Calculated properties

Measurements on Cr5Si3 (P63/mcm) find a density of 5.71 g/cm³ (hexagonal, stabilized by C, N or O). When Cr5Si3 [P63/mcm] is calculated with DFT-PBEsol, the density is 6.13 g/cm³, the energy above competing phases is 121 meV/atom and the states at Fermi level is 0.82 per eV per atom. When FeCoIr2 [I-4m2] is calculated with DFT (r2SCAN), the volume is 13 Å³ per atom. We ran r2SCAN+U on V2SiO5 [Fddd] and found that its largest atomic moment is 1.48 μB, its magnetisation is 0.00 T and its lead of parallel spins over the best other order is -101 meV per magnetic atom. We ran hybrid DFT (HSE06) on BaLaNbVO6 [R-3] and found that its calculated band gap is 1.6 eV. We ran DFT (r2SCAN) on V3Mn2Fe [Cmmm] and found that its bulk modulus is 100 GPa. When BiSc3O6 [R-3] (NM calculation) is calculated with r2SCAN+rVV10, the density is 5.47 g/cm³ and the cohesive energy is 6.42 eV/atom. When the (10-11) Mg3Co2Ru surface [P-3m1] is calculated with DFT-PBEsol, the work function is 3.5 eV. When Na2Ni2(SO4)3 [C2/c] is calculated with r2SCAN+U, the formation energy is -1.7 eV per atom. When spinel CoFe2O4 is calculated with r2SCAN+U, the shear modulus is 71 GPa and the Young's modulus is 190 GPa. When LaTh3Cr8Si8 [P4/mmm] is calculated with DFT (r2SCAN), the magnetic moment is 0.0 μB per atom. We ran DFT (r2SCAN) on MgRu2O5 [Cmcm] and found that its density is 5.36 g/cm³, its energy above competing phases is 168 meV/atom and its cohesive energy is 5.03 eV/atom. We ran DFT (r2SCAN) on Y4GeN3 [P63/mmc] and found that its calculated band gap is 0.0 eV. When Bi4O5S [Pca21] is calculated with r2SCAN+rVV10, the density is 9.16 g/cm³, the energy above competing phases is 17 meV/atom and the cohesive energy is 3.96 eV/atom. When AcNi2Ge [R-3m] is calculated with DFT (r2SCAN), the shear modulus is 30 GPa and the Young's modulus is 82 GPa. We ran DFT (r2SCAN) on VMnH4 [P4/mmm] and found that its energy to give off H2 is 0.14 eV per molecule and its mass that the first step gives off as H2 is 0.92 %. When Ba3B17O4 [Pmn21] is calculated with DFT (r2SCAN), the formation energy is -1.1 eV per atom. We ran DFT (r2SCAN) on Mn2Pd2B [P4/mmm] (remark: not an altermagnet) and found that its spin polarisation of a current along its best direction is 0.00 %, its largest altermagnetic splitting is 0.00 eV and its mean altermagnetic splitting is 0.000 eV. We ran DFT (r2SCAN) on LaYTiO5 [P21/c] and found that its density is 6.08 g/cm³, its energy above competing phases is 30 meV/atom and its cohesive energy is 7.05 eV/atom. We ran DFT (r2SCAN) on TaMn2SiC2 [P63/mmc] and found that its formation energy is -0.2 eV per atom. When Ni2GaAlS5 [C2/m] is calculated with r2SCAN+rVV10, the magnetic moment is 0.1 μB per atom. We ran DFT (r2SCAN) on HfNb2O5 [P-1] and found that its volume is 14 Å³ per atom. When BaMn2N2 [P3] is calculated with DFT (r2SCAN), the volume is 17 Å³ per atom. When RbFeO2 [Cc] (transition: Curie) is calculated with HSE06 fit to orders, Monte Carlo, the Curie temperature by the fit to orders in HSE06 is 788 K. We ran DFT (r2SCAN) on LuAl3O6 [Iba2] and found that its magnetic moment is 0.0 μB per atom. When Ba2CuO2(BO3) [P21] is calculated with DFT (r2SCAN), the density is 5.09 g/cm³, the energy above competing phases is 41 meV/atom and the cohesive energy is 5.52 eV/atom. When Ni2FeGa (orthorhombic martensite) is measured, the saturation moment per atom is 0.792 μB (5 K). We ran DFT (r2SCAN) on austenitic Ni2FeGa and found that its largest atomic moment is 3.09 μB, its magnetisation is 0.94 T, its size of the spin polarisation at Fermi level is 61 % and its lead of parallel spins over the best other order is 49 meV per magnetic atom. We ran DFT (r2SCAN) on CaZrAs [P4/nmm] and found that its density is 4.88 g/cm³, its cohesive energy is 4.62 eV/atom and its states at Fermi level is 0.238 per eV per atom. Experimentally, Cu3(BO3)2 (P-1) has a volume of 10.25 Å³/atom (diffraction). We ran r2SCAN+U on Cu3(BO3)2 [P-62m] and found that its volume is 16 Å³ per atom. When ScGa2CrSe6 [P3m1] is calculated with r2SCAN+rVV10, the volume is 23 Å³ per atom. We ran r2SCAN+rVV10 on SrAg2F4 [I4/mmm] and found that its density is 6.28 g/cm³, its energy above competing phases is 14 meV/atom and its cohesive energy is 4.17 eV/atom. When Co2HfSnO6 [I4122] is calculated with r2SCAN+U+rVV10, the density is 7.24 g/cm³ and the energy above competing phases is 113 meV/atom. When GeRuO4 [I41md] is calculated with DFT (r2SCAN), the largest altermagnetic splitting is 0.52 eV, the mean altermagnetic splitting is 0.104 eV and the lead of the best altermagnetic order over the best other is 31.4 meV per magnetic atom.